Simulation summary

compound & space group & system & theory & remark & result & measured \\
\hline
rhombohedral YInS2 & R-3m & - & DFT (PBEsol) & - & volume 24 Å³ per atom & - \\
tetragonal Ag2CuSbS4 & I-4 & - & r2SCAN meta-GGA & - & formation energy -0.2 eV per atom & - \\
BaRhSi2 & R-3m & - & DFT (PBEsol) & - & elastic constant C13 45.97 GPa; elastic constant C33 115.9 GPa; elastic constant C44 43.20 GPa; Drude plasma energy (mean over directions) 4.463 eV; Drude plasma energy (in the basal plane) 5.016 eV; Drude plasma energy (along c) 3.068 eV & - \\
monoclinic In3GaP3As & Pm & biaxially strained by -2.25% in the (001) plane, cell otherwise fixed & DFT (PBEsol) & without LO-TO splitting & highest zone-center phonon 364 cm⁻¹ & - \\
rhombohedral InGa5AlAs7 & R3m & - & DFT (PBEsol) & - & elastic Debye temperature 319.3 K & - \\
cubic ordered Hg0.25Mg0.75Se & P-43m & - & DFT (PBEsol) & without LO-TO splitting & highest zone-center phonon 293 cm⁻¹ & - \\
tetragonal BaCaNi2Si2 & P4mm & - & MACE-MPA-0 (machine-learned potential) & - & elastic constant C44 22.08 GPa; Poisson's ratio (Hill average) 0.221; longitudinal speed of sound in a polycrystal 3.942 km/s; transverse speed of sound in a polycrystal 2.360 km/s; elastic Debye temperature 273.8 K & - \\
tetragonal GdSnN & P4/nmm & - & r2SCAN meta-GGA & - & lowest optical phonon at the zone centre (negative if imaginary) 27.33 cm⁻¹ & - \\
orthorhombic Sr2CdAsSb & Cmc2_1 & biaxial ε∥ = +1%, (010) plane & DFT (PBEsol) & - & theoretical smallest direct gap 0.379 eV & - \\
hexagonal Hf2InN & P6_3/mmc & - & DFT (PBEsol) & - & bulk modulus 157 GPa & - \\
cubic NbMo & Fd-3m & - & r2SCAN meta-GGA & - & density 9.426 g/cm³; mean distance to the nearest neighbour 2.785 Å; lattice constant a 6.433 Å; mean distance from the Nb site to its 8 nearest neighbours 2.785 Å & - \\
orthorhombic ZrGe2C3 & Imm2 & - & mBJ & - & theoretical band gap 1.6 eV & - \\
A-type yttrium(III) oxide & P-3m1 & biaxial ε∥ = +1.6%, (0001) plane & HSE06 hybrid DFT & - & theoretical band gap 5.6 eV & unstrained Y2O3 (Ia-3): band gap = 5.6 eV (approximate value) \\
AuCu & I41/amd & - & r2SCAN meta-GGA & - & lattice constant a 3.799 Å; lattice constant c 8.116 Å; density 14.77 g/cm³; mean distance to the nearest neighbour 2.686 Å & AuCu (tetra-auricupride, P4/mmm): density = 15.03 g/cm³ \\
tetragonal TiPt6Pd & P4/mmm & external pressure of 15 GPa & HISS & - & theoretical band gap 0.0 eV & - \\
rhombohedral Au2Ga2Se3Te & R3m & using the Tl2Ga2Se3Te cell parameters & rev-vdW-DF2 & - & density of states within about 0.2 eV of the Fermi level 0.376 states/eV per atom & - \\
monoclinic ordered Mo0.25W0.75O3 & Pm & biaxial ε∥ = +0.8%, (001) plane & r2SCAN meta-GGA & - & volume 14 Å³ per atom & - \\
monoclinic Cd2Zn3S3Te2 & Cm & - & r²SCAN+SOC & - & theoretical band gap 1.0 eV & - \\
monoclinic ordered Ga0.25Al0.75As & P2/m & - & SCAN+rVV10 & - & formation energy -0.2 eV per atom & - \\
rhombohedral GeSnSeTe & R-3m & - & DFT (PBEsol) & - & lowest optical phonon at the zone centre (negative if imaginary) -57.32 cm⁻¹ & - \\
emplectite CuBiS2 & - & [001] axis strained uniaxially by -2.4% & PET-OMat-S+D3(BJ) (machine-learned potential) & - & mean lattice thermal conductivity at 300 K 2.788 W/(m K); mean lattice thermal conductivity at 300 K with a single isotope of each element 2.794 W/(m K) & unstrained CuBiS2 (Pnma): thermal conductivity = 0.5 W/(m K) (300 K) \\
trigonal Ti6Sn2O & P-3m1 & - & MACE-MPA-0 (machine-learned potential) & - & lowest optical phonon at the zone centre (negative if imaginary) 99.42 cm⁻¹ & - \\
monoclinic Zr6Ga2FeN3 & C2/m & - & r²SCAN+rVV10 & - & magnetic moment 0.1 μB per atom & - \\
cubic TiRu3B & Pm-3m & - & SevenNet-0 (machine-learned potential) & - & longitudinal speed of sound in a polycrystal 6.284 km/s; transverse speed of sound in a polycrystal 2.905 km/s; elastic Debye temperature 409.4 K & - \\